Computed values

[r2SCAN+D3(BJ)-ATM] orthorhombic CaSrAsI (Pmm2), constrained to the SrCaPI lattice: computed energy band gap = 1.2 eV
[MACE-MPA-0+D3(BJ) (machine-learned potential)] monoclinic VTa3O10 (Pm), pressure: 2 GPa: average volume per atom = 12 Å^3/atom
[GGA-PBE] cubic perovskite PbBaO3: E_form = -1.6 eV per atom
[revPBE] orthorhombic SbVO4 (Cmmm), constrained to the SbNbO4 lattice: total magnetic moment per atom = 0.2 μB per atom
[GGA-PBE] tetragonal In2SnS2Te2 (I-4m2): volumetric mass density = 5.587 g/cc, avg. NN distance r_NN = 2.716 Å, unit-cell edge length a = 6.132 Å, unit-cell edge length c = 10.55 Å, average distance from the In site to its 6 nearest neighbors = 2.954 Å
[GGA-PBEsol] orthorhombic GeSc2SeTe3 (Imm2): E_form = -0.9 eV per atom
[LDA] cubic SnNb3 (Pm-3m), pressure: 1.5 GPa: DOS within ~0.2 eV of E_F = 1.018 states/eV per atom, average electron speed at the Fermi level = 3.067 10⁵ m/s
[rSCAN] L12 GaFe3, ferromagnetic order: total magnetic moment per atom = 1.8 μB per atom
[GGA-PBE] InN, under biaxial strain of -0.75% in the (11-20) plane (remark: without LO-TO splitting): highest-frequency Γ mode without LO–TO splitting = 545 1/cm; vs experiment: InN (F-43m): highest zone-centre phonon = 457 cm⁻¹ (film, Raman scattering)
[GGA-PBEsol] trigonal Ni9Fe2Mn (P-3m1): average volume per atom = 11 Å^3/atom
[MACE-MPA-0 (machine-learned potential)] Na4Ag4Se2TeS (I4mm), -0.8% uniaxial strain along [100]: average volume per atom = 23 Å^3/atom
[GGA-PBEsol] tetragonal CoCa2O2Cl2 (I4/mmm): total magnetic moment per atom = 0.3 μB per atom
[AM05] cubic CaCl2 (Fm-3m), under biaxial strain of +1% in the (001) plane: lowest zone-centre optic mode frequency (negative when imaginary) = 138.6 1/cm, one-third of the trace of the high-frequency dielectric tensor = 3.131, directionally averaged long-wavelength refractive index = 1.769, signed birefringence (n_ε − n_ω) = -0.002; vs experiment: unstrained CaCl2 (hydrophilite, Pnnm): refractive index = 1.605 (at 589 nm)
[rev-vdW-DF2] trigonal MoTi3Se4Te4 (P3m1): DOS within ~0.4 eV of E_F = 0.572 states/eV per atom
[GGA-PBE] rhombohedral Al2PAs (R3m), pressure: 2 GPa: relative volume variation = -2.512 %
[MACE-MPA-0 (machine-learned potential)] monoclinic Al2GaScN4 (Pm): lowest zone-centre optic mode frequency (negative when imaginary) = 153.3 1/cm
[GGA-PBEsol] monoclinic Cu7InO4 (C2/m): unit-cell edge length a = 6.283 Å, b-axis lattice constant = 5.913 Å, unit-cell edge length c = 9.129 Å, volumetric mass density = 6.221 g/cc, avg. NN distance r_NN = 1.877 Å, interaxial angle β in the conventional cell = 101.0 degrees
[LDA] monoclinic In2Si2O7 (C2/m), under biaxial strain of +3% in the (100) plane: unit-cell edge length a = 6.406 Å, b-axis lattice constant = 8.817 Å, unit-cell edge length c = 4.845 Å, volumetric mass density = 4.967 g/cc, avg. NN distance r_NN = 1.730 Å, minimum distance from In to its nearest neighbors = 2.117 Å; vs experiment: In2Si2O7 (C2/m): a = 6.626, b = 8.604, c = 4.707 Å (single crystal, 300 K, single-crystal X-ray diffraction, on the paper's own axes); unstrained In2Si2O7 (C2/m): density = 5112 kg/m³
[GGA-PBEsol] B2 NiBe: average volume per atom = 9 Å^3/atom
[PBE+U] cubic Ni3MgK4F12 (Im-3m): total magnetic moment per atom = 0.1 μB per atom
[GGA-PBEsol] Ba2YNbO6 (Fm-3m), +0.75% biaxial strain in the (001) plane: computed smallest direct gap = 2.961 eV; vs experiment: unstrained Ba2YNbO6 (Fm-3m): band gap = 3.8 eV (powder, diffuse reflectance)
[GGA-PBEsol] CsCl-type RuSi (Pm-3m) (remark: doubtful): DOS within ~0.2 eV of E_F = 0.135 states/eV per atom
[LDA] monoclinic ZrHfY4Si2O14 (Cm): average volume per atom = 14 Å^3/atom
[SevenNet-0 (machine-learned potential)] monoclinic ZrO2 (C2/m): average volume per atom = 15 Å^3/atom; vs experiment: ZrO2 (P21/c): volume = 11.88 Å³/atom (diffraction)